Calculated properties

r2SCAN predicts that Lu6WO12 (R-3) has a ΔE_f of -3.60 eV per atom.
r2SCAN predicts that Cu3 Mg2 Y3 (Cmcm) (remark: the magnetic order is undecided) has a maximum on-site magnetic moment of 0.09 μ_B, a spontaneous magnetization of 0.03 T and an absolute spin polarisation at the Fermi level of 6 %.
r2SCAN gives the (10-12) facet of Al1 B1 N2 Ti4 (P63/mmc) a surface energy per unit area of 2.10 J/m².
G0W0@r2SCAN predicts that Ba4 I3 S1 (R-3m) has a G0W0 band narrowing at the Fermi level (r2SCAN starting point) of 2 %, a G0W0 occupied bandwidth (r2SCAN starting point) of 1.07 eV and a Z(E_F) from r2SCAN-based G0W0 of 0.66.
HSE06 predicts that mullite-type Bi2Ga4O9 has a calculated VBM–CBM gap of 4.24 eV. In experiments on it, the band gap is 2.75 eV (powder).
Boltzmann equation in the hybrid HSE06 predicts that α-copper(II) iodate (remark: without scattering by spins) has a κ_L,max/κ_L,min at 300 K (HSE06, BTE) of 1.87, a phonon thermal conductivity κ_ph in the direction where it is lowest, from the Boltzmann equation with HSE06 at 300 K of 0.95 W/m·K and an average κ_L at 300 K (HSE06, BTE) of 1.28 W/m·K.
r2SCAN gives HfMn6GaSn5 (P-6m2) a ΔE_f of -0.12 eV per atom.
G0W0@r2SCAN gives Na1 Ni3 S3 (P63/m) a hot-electron inelastic mean free path at 5 eV calculated with G0W0 of 1.2 nm, a quasihole lifetime at 2 eV from one-shot GW of 3.9 fs and a G0W0 hole inelastic mean free path at 2 eV of 0.3 nm.
r2SCAN gives the (010) facet of Mg1 N5 Ti4 (Immm) a surface energy per unit area of 1.43 J/m².
r2SCAN+rVV10 gives Bi3 In3 Zr10 (P-62m) a bulk modulus B_0 of 108 GPa.
r2SCAN+rVV10 predicts that the (001) facet of B1 Nb1 Ta3 (Cmcm) has a surface energy per unit area of 3.19 J/m².
r2SCAN with the gap of HSE06, with independent particles predicts that chalcopyrite CuBS2 has an imaginary part of the film's refractive index at 365 nm of 0.04 and a real part of the film's complex refractive index at 365 nm of 3.24.
HSE06 predicts that Ba2 O16 Zr7 (R-3) has a calculated VBM–CBM gap of 5.45 eV.
Boltzmann equation in the hybrid HSE06 gives Mg2GeO4 (P-3m1) a relative coherence contribution to the lattice thermal conductivity at 300 K (HSE06) of 7.26 %, a κ_L,max/κ_L,min at 300 K (HSE06, BTE) of 2.08, a phonon thermal conductivity κ_ph in the direction where it is lowest, from the Boltzmann equation with HSE06 at 300 K of 4.19 W/m·K, an average frequency-normalised phonon broadening at 300 K at the HSE06 level of 2.1 % and an average κ_L at 300 K (HSE06, BTE) of 5.71 W/m·K.
HSE06 gives Ag1 Cd2 Ga1 O4 (I-4) a net spin moment of 0.00 Bohr magnetons per atom.
r2SCAN+rVV10 gives Hf1 Sb4 Zr2 (I-42d) a ΔE_f of -0.54 eV per atom.